Simulation summary

When Sr₃Ge₂B₆O₁₆ [P-1] is calculated with DFT-r2SCAN, the volume is 11 Å³ per atom. Measurements on it find a volume of 10.87 Å³/atom (293 K, diffraction). When Np [Pnma] is calculated with DFT-r2SCAN, the highest phonon energy is 25 meV. When Na₂Mn₃Cl₈ [R-3m] is calculated with r²SCAN+U, the magnetic moment is 0.0 μB per atom. We ran DFT-r2SCAN on Gd₂Sn₂O₇ [Fd-3m] (absolute temperature 600 K) and found that its cubic forces at classical thermal displacements percent of harmonic is 20, its four phonon percent of heat carrying phonons scattering is 17 and its tunnelling percent of conductivity is 27. We ran DFT-r2SCAN on MgSc₂Se₄ spinel (absolute temperature 300 K) and found that its cubic forces at classical thermal displacements percent of harmonic is 19, its four phonon percent of heat carrying phonons scattering is 8 and its tunnelling percent of conductivity is 4. We ran DFT-r2SCAN on Ag₂SeO₃ [P2₁/c] and found that its vibrational free energy (50 K) is 46 meV/atom, its vibrational free energy (100 K) is 40 meV/atom, its vibrational free energy (200 K) is 19 meV/atom, its vibrational free energy (298 K) is -11 meV/atom, its vibrational free energy (600 K) is -144 meV/atom and its vibrational free energy (1000 K) is -377 meV/atom. We ran DFT-r2SCAN on Ca₂Pt₂Cd [Immm] and found that its phonon energy below which half of the resistivity at 77 K lies is 9.1 meV. When NaTlF₄ [P3₁21] is calculated with DFT-r2SCAN, the strongest infrared line is 193 cm-1, the strongest infrared line's intensity is 181 km/mol, the total infrared intensity is 1216 km/mol and the highest polar longitudinal frequency is 467 cm-1. When p-type carriers in Hg₃Te₂Br₂ [I2₁3] is calculated with r²SCAN with spin–orbit coupling, the Seebeck coefficient at 900 K (doping 1e+18 per cm³) is 823 μV/K, the Seebeck coefficient at 900 K (doping 1e+19 per cm³) is 625 μV/K, the Seebeck coefficient at 900 K (doping 1e+20 per cm³) is 426 μV/K and the Seebeck coefficient at 900 K (doping 1e+21 per cm³) is 228 μV/K. When electrons in the conduction band of ordered Sr₀.₅Ca₁.₅Ge [Pmc2₁] is calculated with r²SCAN with spin–orbit coupling (remark: The undoped crystal's own electrons and holes change the coefficient by 10 μV/K or more up to 10¹⁸ per cm³ at 900 K, and the second set's often at heavier doping and lower temperature too. Those values hang on the gap, and on giving electrons and holes the same relaxation time. r2SCAN usually makes a gap too narrow. HSE06 gives these bands a gap of 0.81 eV), the Seebeck coefficient at 600 K (doping 1e+18 per cm³) is -468 μV/K, the Seebeck coefficient at 600 K (doping 1e+19 per cm³) is -278 μV/K, the Seebeck coefficient at 600 K (doping 1e+20 per cm³) is -134 μV/K and the Seebeck coefficient at 600 K (doping 1e+21 per cm³) is -81 μV/K. When electrons in the conduction band of FeSn₂(CN)₆ [P-3] is calculated with r²SCAN with spin–orbit coupling, the highest power factor over relaxation time (300 K) is 15 ×10¹⁰ W/(m K² s), the highest power factor over relaxation time (600 K) is 28 ×10¹⁰ W/(m K² s) and the highest power factor over relaxation time (900 K) is 36 ×10¹⁰ W/(m K² s). When pyrochlore Tm₂Mn₂O₇ (absolute temperature 600 K) is calculated with r²SCAN+U, the cubic forces at classical thermal displacements percent of harmonic is 18, the four phonon percent of heat carrying phonons scattering is 18 and the tunnelling percent of conductivity is 30. When Ba₅Dy₈Zn₄O₂₁ [I4/m] is calculated with DFT-r2SCAN (remark: without LO-TO splitting), the highest zone-center phonon is 600 cm⁻¹. When IrSbS [Pca2₁] (absolute temperature 600 K) is calculated with DFT-r2SCAN, the lattice thermal conductivity within one 100 nm grain (a) is 6.0 W/(m K), the lattice thermal conductivity within one 100 nm grain (b) is 5.2 W/(m K) and the lattice thermal conductivity within one 100 nm grain (c) is 6.6 W/(m K). When BaAg2GeSe2S2 [C2] is calculated with r²SCAN+rVV10, the nearest neighbours (Ge–S) is 2.22 Å, the nearest neighbours (Ge–Se) is 2.36 Å, the nearest neighbours (Ag–S) is 2.49 Å and the nearest neighbours (Ba–S) is 3.32 Å. We ran DFT-r2SCAN on graţianite (Bi₂MnS₄) (absolute temperature 300 K) and found that its frequency below which heat is carried in 100 nm grains (50%) is 38 cm-1 and its frequency below which heat is carried in 100 nm grains (90%) is 153 cm-1. We ran DFT-r2SCAN on MgSc₂O₄ [Fd-3m] and found that its rms displacement along one axis at 298 K (Mg) is 0.071 Å, its rms displacement along one axis at 298 K (Sc) is 0.065 Å and its rms displacement along one axis at 298 K (O) is 0.069 Å. We ran HSE06 with spin–orbit coupling on p-type carriers in YPd₂Bi [Fm-3m] and found that its highest power factor over relaxation time (300 K) is 11 ×10¹⁰ W/(m K² s), its highest power factor over relaxation time (600 K) is 26 ×10¹⁰ W/(m K² s) and its highest power factor over relaxation time (900 K) is 32 ×10¹⁰ W/(m K² s). We ran DFT-r2SCAN on Mn2Fe(CN)6 [P-31m] and found that its rms displacement at 298 K (N, c) is 0.111 Å and its rms displacement at 298 K (N, perpendicular to c) is 0.117 Å. We ran DFT-HSE06 on Pb₂MoO₅ [C2/m] and found that its electronic permittivity is 4.19, its refractive index is 2.05, its birefringence is 0.111, its reflectance below the gap is 0.118 and its electronic polarisability is 17.2 Å³ per formula unit. Experiment gives it a refractive index of 2.18 (single crystal, at 633 nm). When Cs₃Sb₂Br₉ [P-3m1] is calculated with r²SCAN and r²SCAN+rVV10, the highest polar longitudinal frequency is 206 cm-1. When holes in Pb2(HF2)(PF6)F2 [P-1] is calculated with HSE06 with spin–orbit coupling, the Seebeck coefficient at 600 K (doping 1e+18 per cm³) is 743 μV/K, the Seebeck coefficient at 600 K (doping 1e+19 per cm³) is 544 μV/K, the Seebeck coefficient at 600 K (doping 1e+20 per cm³) is 347 μV/K and the Seebeck coefficient at 600 K (doping 1e+21 per cm³) is 155 μV/K. When electrons in the conduction band of Rb₂ZnI₄ [P2₁/m] is calculated with HSE06 with spin–orbit coupling, the Seebeck coefficient at 300 K (doping 1e+18 per cm³) is -374 μV/K, the Seebeck coefficient at 300 K (doping 1e+19 per cm³) is -188 μV/K, the Seebeck coefficient at 300 K (doping 1e+20 per cm³) is -75 μV/K and the Seebeck coefficient at 300 K (doping 1e+21 per cm³) is -15 μV/K. When TaIr₇ [Fm-3m] is calculated with DFT-r2SCAN, the computed band gap with spin-orbit coupling is 0.00 eV.